Computed values

formula  symmetry  system  expt.  theory  remark  calculated energy gap [eV]
C6Al2Cl10N2S4  P-1  at 0.5 GPa  -  HSE06+D3(BJ)  -  1.48
Fe6NiPtN2  P4/mmm  P4/mmm order with 33% unlike pairs  -  PBEsol+DMFT  -  0.00
HgPbSe2  Pnma, #62  -  -  PBE0  -  1.91
C18Br2F10N2S2  P21/c  at 8 GPa  -  HSE12  -  2.77
87R-CSi  -  +1.2% (11-20) biaxial strain  unstrained CSi (phase not stated): band gap = 2.86 eV (single crystal, 300 K, optical absorption)  HSE06  -  2.75
Ir5Pd  P4/mmm, #123  keeping the Pt5Pd lattice  -  HSE06  -  0.00
FGaN  C2/m, #12  -  -  optB86b-vdW  -  2.84
Pb7SSe4Te2  R-3m, #166  -  -  HSE06  -  0.91
CrF6  R-3  -0.75% biaxial strain in the (11-20) plane  -  LDA  -  1.88
Sc2Ir3Pb2  R3m  on the lattice of Sc2Ir3Sn2  -  PBEsol+SOC  -  0.00
Co4Mn3Pt  P-4m2, #115  under +3% shear between [100] and [001]  -  PBEsol  doubtful  0.00
BaHg4Sr2  Immm, #71  -4.5% (001) biaxial strain  -  HSE06  -  0.00
AuAgCo6In4  P3m1  -  -  PBEsol  -  0.00
Se2Te4V3  P-6m2, #187  -  -  PBEsol+DMFT  -  0.00
AlIn4N4Sb  R3m, #160  -  -  rev-vdW-DF2  -  0.00
alpha-nitrogen (N)  -  initialized in the P213 phase  N2 (Pa-3): optical gap = 8.5 eV (film, 6 K, VUV absorption)  HSE06+D3  -  9.58
CsCl-type CoSi  -  -  -  HSE06  -  0.00
PbTe2Zn  R3m, #160  -1% (0001) biaxial strain  -  HSE06+D3  -  1.20
CuTi3  Pm-3m, #221  -  -  PBEsol  -  0.00
AlTi5  Cmmm, #65  -0.8% (001) biaxial strain  -  v2-sregTM  -  0.00
ClH2LiO  Pmma, #51  -  -  HSE06  -  6.81
Co2CrGe  P4/mmm, #123  P = 6 GPa  -  MS-B86bl  -  0.00
Sc4SbS2  Cmcm  -4.5% biaxial strain in the (001) plane  -  HISS  -  0.00
Co7Mn  P-6m2, #187  -  -  HSE06  doubtful: it relaxed to a cell whose proportions differ from the given one's by over 8%  0.00